Hf<sub>3</sub>TiS<sub>4</sub>Se<sub>4</sub> in Cm, #8, 2D sheet, 2 layers thick
functional: HSE06+D3
theoretical smallest direct gap: 1.013 eV

Fe<sub>2</sub>Rh<sub>8</sub>Zn<sub>2</sub>SnPb<sub>3</sub> in I4/mmm, #139
functional: r²SCAN
volume: 16 Å³ per atom

Ti<sub>2</sub>Ni(100) surface in I4/mmm, #139, 13.4 Å thick
functional: r2SCAN+rVV10
work function: 3.7 eV

K<sub>2</sub>Te<sub>5</sub> in C2/m, #12, Sb<sub>Te</sub> (4-fold site), 1/20 substitution
functional: r²SCAN
lattice constant a: 11.28 Å
lattice constant b: 9.010 Å
lattice constant c: 5.858 Å
mean distance from the doped site to its 4 nearest neighbours: 3.050 Å
change in volume per atom: -0.579 %

Mg<sub>2</sub>Sn<sub>5</sub> in P4/mbm, #127, Pb<sub>Sn</sub> (site 1 of 2), x_Pb = 10%
functional: r²SCAN
remark: doubtful
density of states within about 0.4 eV of the Fermi level: 0.419 states/eV per atom

Ga8TeSe7 in P1, P substituting for Se (site 3 of 7), 1 in 14
functional: HISS
theoretical widest gap near the Fermi level: 1.365 eV
theoretical gap between filled and empty levels: 0.000 eV

RbScGaF<sub>7</sub> in Amm2, #38
functional: DD-r2SCANH
theoretical band gap: 10.4 eV

Tl<sub>3</sub>ClBr<sub>2</sub>(010) surface in Immm, #71, 13.0 Å thick
functional: r²SCAN
surface energy: 0.1 J/m²

Zr<sub>3</sub>O in P6<sub>3</sub>22, #182
functional: r²SCAN
lattice constant a: 5.652 Å
lattice constant c: 5.197 Å
density: 6.691 g/cm³
mean distance to the nearest neighbour: 2.274 Å
mean distance from Zr to its 2 nearest neighbours: 2.274 Å
experiment: Zr3O (P6322): a = 5.617, c = 5.185 Å (powder, doped, neutron diffraction)

Sr4As2Te in I41/amd, Sn substituting for As, 1 in 8
functional: PBEsol
remark: doubtful
substitution energy: 2.3 eV

M-type GdTaO4 in C2/c, Lu substituting for Gd, 1 in 4
functional: PBEsol
theoretical widest gap near the Fermi level: 3.516 eV
theoretical gap between filled and empty levels: 3.516 eV

gamma-Ti<sub>3</sub>O<sub>5</sub>, Ru<sub>Ti</sub> (site 2 of 2), 1/12 substitution
functional: HISS
net spin moment of the cell: 6 μB
largest spin moment on one atom: 0.721 μB

FePd<sub>4</sub>CoPt<sub>3</sub> in Cm, #8
functional: HSE06
theoretical band gap: 0.0 eV

Ir<sub>2</sub>Ga<sub>9</sub> in Pc, #7, Ge<sub>Ga</sub> (site 4 of 9), 1/36 substitution
functional: vdW-DF-cx
density of states within about 0.4 eV of the Fermi level: 0.230 states/eV per atom

TaSnPt<sub>2</sub>Se<sub>8</sub> in Pm, #6, 2D sheet, 2 layers thick
functional: r2SCAN+D3(BJ)
work function: 5.1 eV

calcite-type FeBO<sub>3</sub>, neutral O<sub>i</sub>, 40-atom simulation cell
functional: r2SCAN+rVV10
net spin moment of the cell: 0.000 μB
largest spin moment on one atom: 3.901 μB